Rb$_3$As$_2$Cl$_9$ (Pnma) was studied in r²SCAN+rVV10, where its mean atomic volume equals 27.4 Å³ per atom.

Ag$_{24}$AsP$_7$Se$_{32}$ (Cm) was studied in r²SCANh, where its mean atomic volume equals 24.6 Å³ per atom.

Within r2SCAN, CaCu4P2 (P42/mnm) is found to have a mean atomic volume of 14.2 Å³ per atom.

Within r²SCAN+rVV10, BaRh4As12 (Im-3) is found to have a mean atomic volume of 18.7 Å³ per atom.

TiAuGa2 (P4/mmm) was studied in r2SCAN, where its mean atomic volume equals 15.9 Å³ per atom.

Within r²SCAN+rVV10, Ir$_4$Si$_5$ (P$\bar{4}$c2) is found to have a mean atomic volume of 14.8 Å³ per atom.

Pr$_2$Co$_2$Al (Immm) was studied in r2SCAN, where its mean atomic volume equals 21.0 Å³ per atom. When it is measured, the volume is 20.26 Å³/atom (diffraction).

Within r2SCAN, SnIrSe (Pbca) is found to have a mean atomic volume of 20.2 Å³ per atom.

RbAlS$_3$ (Cc) was studied in HSE06, where its mean atomic volume equals 28.9 Å³ per atom.

Tm$_2$Ni$_4$Ga$_3$ (Cmce) was studied in r2SCAN, where its mean atomic volume equals 15.0 Å³ per atom.

Within LDA, Zr$_8$C$_4$O$_3$ (R$\bar{3}$m) is found to have a mean atomic volume of 12.9 Å³ per atom.

double perovskite Gd$_2$ZnTiO$_6$ was studied in r²SCAN+U+rVV10, where its mean atomic volume equals 11.6 Å³ per atom.